First-principles data

formula, symmetry, case, theory, remark, result, observed
Co6 Fe4 Ni1 Pd5, "P-1, triclinic", -, DFT (PBEsol), -, net magnetization 1.45 Bohr magnetons per atom, -
C3H5N9, "P-1, triclinic", -1.5% biaxial strain in the (001) plane, rVV10, -, effective mass of electrons 2.42 m₀, -
S3 Zr1, "P2_1/m, monoclinic", +4.5% shear strain between [001] and [010], DFT-LDA, -, computed energy gap 0.89 eV, "unstrained S3 Zr1 (P21/m): band gap 2.0 eV (roughly, at an unstated temperature)"
Hf1 Nb1 Pt1 S6, "P3m1, trigonal", +2% uniaxial strain along [11-20], r2SCAN meta-GGA, -, DOS within ~0.2 eV of EF 0.267 states/eV per atom, -
TiVGe2, Pmm2, -3% biaxial strain in the (100) plane, r2SCAN meta-GGA, -, DOS within ~0.2 eV of EF 0.723 states/eV per atom; Fermi-surface average of vF 3.393 10⁵ m/s; E_strain 11.37 meV per atom; average in-plane stress (σxx + σyy)/2 (tensile > 0) -2.387 GPa, -
Cl1 Hg1, "I4/mmm, tetragonal", -, HLE17, -, hole effective mass mh* harmonically averaged over directions 1.552 m₀, -
Ag1 Au2 Ni3 Pb2, "Amm2, orthorhombic", -, BLYP, "doubtful: the average over energy may be far from the value at the Fermi level itself, and can even change the other way", DOS within ~0.2 eV of EF 0.585 states/eV per atom, -
Co1 Cu1 Ni2 Sn4, "P-3m1, trigonal", -, DFT-LDA, -, average volume per atom 16.7 A^3/atom, -
zinc-blende SrO, -, -, MACE-MPA-0 (machine-learned potential), -, ΔHf -2.72 eV atom⁻¹, SrO (Fm-3m): formation enthalpy -592 kJ/mol (298 K)
Ag1 Cl6 Cu1, "R-3, rhombohedral", at 4.5 GPa, PBEsol+DMFT, -, largest persistent d-electron local moment in the paramagnet 0.000 Bohr magnetons; max. instantaneous d moment 0.283 Bohr magnetons, -
SrAuSi2, Cmcm, -, r2SCAN meta-GGA, -, ΔHf -0.48 eV atom⁻¹, -
C6H7NO3, "P2_1/m, monoclinic", -, HSE06+D3, -, computed minimum direct band gap 4.764 eV, -
ordered InGa0.5Al0.5O3, "Cm, monoclinic", -, SevenNet-0 (machine-learned potential), without LO-TO splitting, highest phonon wavenumber at q = 0 (without LO–TO splitting) 677 cm^-1, -
Cd1 In1 Pt1, "P4/nmm, tetragonal", -, r2SCAN-L, -, DOS within ~0.2 eV of EF 0.436 states/eV per atom, -
ZrPd2Cu, I4/mmm, -1.5% biaxial strain in the (110) plane, SevenNet-l3i5 (machine-learned potential), -, E_strain 5.208 meV per atom; average in-plane stress (σxx + σyy)/2 (tensile > 0) -3.432 GPa, -
C14H10B2Cl4O4, P-1, -, HSE06+D3(BJ), -, average volume per atom 12.1 A^3/atom, -
C15 PuNi2, -, -, AM05, "doubtful: the run may have ended in a false, metastable or unconverged electronic or spin state", net magnetization 0.00 Bohr magnetons per atom, -
ordered Al0.5In1.5Ge2O7, "R-3m, rhombohedral", -, B3PW91, -, computed minimum direct band gap 3.708 eV, -
C3 O1 Ti4, "R-3m, rhombohedral", -, vdW-DF-C09, doubtful: it includes the strain energy of another functional's geometry, ΔHf -1.54 eV atom⁻¹, -
CO2, C2/c, at 3 GPa, DFT-LDA, -, effective mass of electrons 0.72 m₀, -
Cu1 Y1, "Cmcm, orthorhombic", -, BEEF-vdW, -, DOS within ~0.2 eV of EF 0.906 states/eV per atom; Fermi-surface average of vF 3.001 10⁵ m/s, -
Fe4B3, C2/c, -, MACE-MPA-0 (machine-learned potential), -, lowest zone-center optical phonon frequency (negative if imaginary) 131.6 cm^-1, -
S8 Ta1 V2 W1, "Pmm2, orthorhombic", no spin, rev-vdW-DF2, -, computed energy gap 0.00 eV, -
Gd2 Mo1 O2, "I4/mmm, tetragonal", +1% uniaxial strain along [001], DFT (PBEsol), -, DOS within ~0.2 eV of EF 0.756 states/eV per atom; spin polarization near the Fermi level -76.95 %; largest local spin magnetic moment μ_spin 6.802 Bohr magnetons; E_strain 0.422 meV per atom; axial stress under uniaxial loading (tensile positive) 0.553 GPa, -